Task: estimate the r2SCAN+U result for LiMnNbO4 (space group Imma, no. 74).
Answer: maximum magnetic moment on an individual atom 4.00 μ_B, μ_0M_s 0.00 T and energy of the lowest non-ferromagnetic order relative to the ferromagnetic state -13 meV per magnetic atom

Task: estimate the DFT-r2SCAN result for As4FeRh (space group P2/m, no. 10).
Answer: maximum magnetic moment on an individual atom 1.04 μ_B, μ_0M_s 0.00 T, spin polarization ratio at the Fermi energy (absolute value) 0.0 % and energy of the lowest non-ferromagnetic order relative to the ferromagnetic state -8 meV per magnetic atom

Q: What does DFT-PBE give for Ni9Ga (space group P-1)?
A: The maximum magnetic moment on an individual atom is 0.52 μ_B, the μ_0M_s is 0.43 T, the spin polarization ratio at the Fermi energy (absolute value) is 73 % and the energy of the lowest non-ferromagnetic order relative to the ferromagnetic state is 24 meV per magnetic atom.

Task: estimate the DFT-r2SCAN result for CePtSi (space group Pnma, no. 62).
Answer: maximum magnetic moment on an individual atom 0.73 μ_B, μ_0M_s 0.00 T, spin polarization ratio at the Fermi energy (absolute value) 0.0 % and energy of the lowest non-ferromagnetic order relative to the ferromagnetic state -13 meV per magnetic atom

Q: What does r2SCAN+rVV10 give for MnO2 (manganese dioxide) (space group Pmmn, no. 59)?
A: The maximum magnetic moment on an individual atom is 2.23 μ_B, the μ_0M_s is 0.00 T and the energy of the lowest non-ferromagnetic order relative to the ferromagnetic state is -46 meV per magnetic atom.
Measurements on MnO2 (P42/mnm) find an ordered moment of 2.34 μB (for Mn).

Q: What does DFT-PBE give for Cr5Se2Te6Tl (space group C2/m, no. 12)?
A: The maximum magnetic moment on an individual atom is 3.01 μ_B, the μ_0M_s is 0.49 T, the spin polarization ratio at the Fermi energy (absolute value) is 92 % and the energy of the lowest non-ferromagnetic order relative to the ferromagnetic state is 9 meV per magnetic atom.

Task: estimate the DFT-r2SCAN result for As5Ce2Sn3 (space group R-3m, no. 166) (remark: the magnetic order is undecided).
Answer: maximum magnetic moment on an individual atom 0.95 μ_B, μ_0M_s 0.09 T, spin polarization ratio at the Fermi energy (absolute value) 54 % and energy of the lowest non-ferromagnetic order relative to the ferromagnetic state -1 meV per magnetic atom

Task: estimate the DFT-PBE result for F6FeTl3 (space group R-3, no. 148).
Answer: maximum magnetic moment on an individual atom 3.90 μ_B, μ_0M_s 0.00 T and energy of the lowest non-ferromagnetic order relative to the ferromagnetic state -5 meV per magnetic atom

Task: estimate the DFT-r2SCAN result for FePO4 (space group Fddd).
Answer: maximum magnetic moment on an individual atom 3.76 μ_B, μ_0M_s 0.00 T and energy of the lowest non-ferromagnetic order relative to the ferromagnetic state -43 meV per magnetic atom
In the lab, FePO4 (Pnma) shows an ordered moment of 4.15 μB (for Fe, at 2 K, by neutron diffraction, on a powder).

Task: estimate the DFT-r2SCAN result for I4MnNaTl (space group I-4, no. 82).
Answer: maximum magnetic moment on an individual atom 4.46 μ_B, μ_0M_s 0.00 T and energy of the lowest non-ferromagnetic order relative to the ferromagnetic state -1 meV per magnetic atom

Q: What does DFT-r2SCAN give for GdPbRh2 (space group Fm-3m, no. 225)?
A: The maximum magnetic moment on an individual atom is 7.02 μ_B, the μ_0M_s is 1.20 T, the spin polarization ratio at the Fermi energy (absolute value) is 29 % and the energy of the lowest non-ferromagnetic order relative to the ferromagnetic state is 4 meV per magnetic atom.

Task: estimate the r2SCAN+U result for AlCrTaO6 (space group P42nm).
Answer: maximum magnetic moment on an individual atom 1.77 μ_B, μ_0M_s 0.26 T and energy of the lowest non-ferromagnetic order relative to the ferromagnetic state 3.8 meV per magnetic atom